* tantalum niobium oxide (TaNbO₅) in P2/m, (001) biaxial strain, ε = -1.2%: DFT-r2SCAN lattice constant a 5.512 Å, lattice constant b 3.515 Å, lattice constant c 12.21 Å, density 4.966 g/cm³, mean distance to the nearest neighbour 1.855 Å, shortest distance from O to its first shell of neighbours 1.804 Å
* cesium manganese chloride (CsMnCl₃) in R3̄m: DFT-PBEsol (remark: not the ground state) lattice constant a 7.203 Å, lattice constant c 26.95 Å, density 3.631 g/cm³, mean distance to the nearest neighbour 2.718 Å [experiment: a = 7.288, c = 27.44 Å (CsMnCl3-I, rhombohedral), density = 3.48 g/cm³ (CsMnCl3 I (rhombohedral, 9-layer), immersion)]
* rubidium vanadium fluoride (RbV₃F₁₀) in Pmma: PBE+U lattice constant a 7.852 Å, lattice constant b 7.414 Å, lattice constant c 6.601 Å
* Ga₄SeS₃ in P3m1, (0001) biaxial strain, ε = -0.8%: PBE+D3(BJ) lattice constant a 3.605 Å, lattice constant c 15.60 Å, density 4.294 g/cm³, mean distance to the nearest neighbour 2.367 Å, shortest distance from Ga to its first shell of neighbours 2.345 Å, longest distance from Ga to its first shell of neighbours 2.448 Å
* TiSn₃S₃Se₅ in P3m1, (0001) biaxial strain, ε = +0.5%: PBE+D3(BJ) lattice constant a 3.725 Å, lattice constant c 23.48 Å, density 5.267 g/cm³, mean distance to the nearest neighbour 2.622 Å, shortest distance from Sn to its first shell of neighbours 2.603 Å, longest distance from Sn to its first shell of neighbours 2.698 Å
* EuGe2-type CaSi2 in P-3m1, -2.25% biaxial strain in the (11-20) plane: DFT-PBEsol lattice constant a 3.821 Å, lattice constant c 4.724 Å, density 2.624 g/cm³, mean distance to the nearest neighbour 2.541 Å, shortest distance from Si to its first shell of neighbours 2.348 Å, longest distance from Si to its first shell of neighbours 2.380 Å [experiment: unstrained CaSi2 (P-3m1): a = 3.85, c = 5.2 Å (diffraction); unstrained CaSi2 (hexagonal, R-3m): density = 2.456 g/cm³]
* CsScBr₂Cl in P4/mmm, (110) biaxial strain, ε = +0.75%: DFT-PBEsol lattice constant a 5.364 Å, lattice constant c 5.089 Å, density 4.232 g/cm³, mean distance to the nearest neighbour 2.830 Å, shortest distance from Sc to its first shell of neighbours 2.545 Å, longest distance from Sc to its first shell of neighbours 2.682 Å
* Sc3InN4 in P21/m, +1.5% uniaxial strain along [100]: DFT-r2SCAN lattice constant a 5.640 Å, lattice constant b 3.215 Å, lattice constant c 10.63 Å, density 5.343 g/cm³, mean distance to the nearest neighbour 2.249 Å, shortest distance from In to its first shell of neighbours 2.306 Å
* ellisite (Tl₃AsS₃): DFT-r2SCAN lattice constant a 9.706 Å, lattice constant c 7.113 Å, density 6.733 g/cm³, mean distance to the nearest neighbour 2.596 Å [experiment: a = 9.57, c = 6.991 Å (diffraction), density = 7.04 g/cm³ (ellisite, X-ray density, X-ray diffraction)]
* copper sulfide (CuS) in P4₂/mmc: DFT-PBEsol lattice constant a 3.423 Å, lattice constant c 5.929 Å, density 4.570 g/cm³, mean distance to the nearest neighbour 2.264 Å, shortest distance from S to its first shell of neighbours 2.264 Å, longest distance from S to its first shell of neighbours 2.264 Å [experiment: CuS (covellite, P63/mmc): density = 4.7 g/cm³ (specific gravity of mineral)]
* lead tin oxide (PbSn₃O₄) in Cm: rev-vdW-DF2 lattice constant a 5.116 Å, lattice constant b 4.715 Å, lattice constant c 12.06 Å, density 7.167 g/cm³, mean distance to the nearest neighbour 2.169 Å, β of the conventional cell 91.27 °
* sodium beryllium cobalt fluoride (NaBe₃CoF₉) in Cc: PBE+U lattice constant a 11.15 Å, lattice constant b 6.460 Å, lattice constant c 9.744 Å, β of the conventional cell 90.30 °
* lead mercury zinc telluride (PbHg₂ZnTe₄) in Pmm2, (001) biaxial strain, ε = +1%: DFT-PBEsol lattice constant a 4.572 Å, lattice constant b 9.820 Å, lattice constant c 6.278 Å, density 6.976 g/cm³, mean distance to the nearest neighbour 2.760 Å, shortest distance from Hg to its first shell of neighbours 2.808 Å
* PbFCl-type CaFCl, external pressure of 5 GPa: DFT-PBEsol lattice constant a 3.774 Å, lattice constant c 6.560 Å, density 3.361 g/cm³, mean distance to the nearest neighbour 2.489 Å, shortest distance from Ca to its first shell of neighbours 2.301 Å, longest distance from Ca to its first shell of neighbours 2.301 Å [experiment: CaFCl (PbFCl type, P4/nmm) at ambient pressure: a = 3.9 Å]
* indium bismuth sulfide (InBiS₂) in P3m1: rev-vdW-DF2 lattice constant a 4.623 Å, lattice constant c 7.947 Å, density 4.380 g/cm³, mean distance to the nearest neighbour 2.689 Å, shortest distance from S to its first shell of neighbours 2.538 Å, longest distance from S to its first shell of neighbours 2.748 Å
* Nb-Mo-Ru compound NbMoRu₆ in P4/mmm, (001) biaxial strain, ε = +1%: DFT-r2SCAN lattice constant a 3.892 Å, lattice constant c 7.631 Å, density 11.43 g/cm³, mean distance to the nearest neighbour 2.707 Å, shortest distance from Ru to its first shell of neighbours 2.692 Å, longest distance from Ru to its first shell of neighbours 2.758 Å
* MoWP₂Br₂ in P6̄m2: PBE+D3(BJ) lattice constant a 3.198 Å, lattice constant c 12.19 Å, density 7.714 g/cm³, mean distance to the nearest neighbour 2.539 Å
* A15 Cr₃Si, (111) biaxial strain, ε = -3.6%: DFT-PBE lattice constant a 4.450 Å, density 6.955 g/cm³, mean distance to the nearest neighbour 2.281 Å, shortest distance from Cr to its first shell of neighbours 2.225 Å, longest distance from Cr to its first shell of neighbours 2.825 Å, strain normal to the (111) plane 2.698 % [experiment: unstrained Cr3Si (A15, Pm-3n): a = 4.555 Å, density = 6.5 g/cm³]
* cesium sodium gold chloride (Cs₂NaAuCl₆) in I4/mmm: DFT-PBE lattice constant a 7.402 Å, lattice constant c 11.92 Å, density 3.553 g/cm³, mean distance to the nearest neighbour 2.696 Å, shortest distance from Cl to its first shell of neighbours 2.337 Å, longest distance from Cl to its first shell of neighbours 2.612 Å
* Fe3SO6 in R3: DFT-r2SCAN lattice constant a 5.246 Å, lattice constant c 15.03 Å, density 4.110 g/cm³, mean distance to the nearest neighbour 1.755 Å
* barium titanium tin oxide (Ba₂TiSnO₆) in P4/mmm, +3% [001] uniaxial strain: DFT-PBE lattice constant a 5.752 Å, lattice constant c 4.243 Å, density 6.354 g/cm³, mean distance to the nearest neighbour 2.197 Å, shortest distance from Ba to its first shell of neighbours 2.876 Å, longest distance from Ba to its first shell of neighbours 2.939 Å
* hexagonal La₂O₂S in P3̄m1, +1.2% [0001] uniaxial strain: DFT-PBEsol lattice constant a 4.002 Å, lattice constant c 6.954 Å, density 5.885 g/cm³, mean distance to the nearest neighbour 2.523 Å, shortest distance from La to its first shell of neighbours 2.398 Å, longest distance from La to its first shell of neighbours 2.418 Å [experiment: La2O2S (A-type rare earth oxide, P-3m1): a = 4.051, c = 6.943 Å; unstrained La2O2S (P-3m1): density = 5730 kg/m³]
* TaNbCN in P4/mmm, +3% [001] uniaxial strain: DFT-r2SCAN lattice constant a 3.121 Å, lattice constant c 4.581 Å, density 11.16 g/cm³, mean distance to the nearest neighbour 2.207 Å, shortest distance from Nb to its first shell of neighbours 2.207 Å, longest distance from Nb to its first shell of neighbours 2.291 Å
* PtNiSi2 in Pmc21, -0.8% biaxial strain in the (100) plane: DFT-PBE lattice constant a 3.504 Å, lattice constant b 5.815 Å, lattice constant c 5.366 Å, density 9.414 g/cm³, mean distance to the nearest neighbour 2.333 Å, shortest distance from Pt to its first shell of neighbours 2.393 Å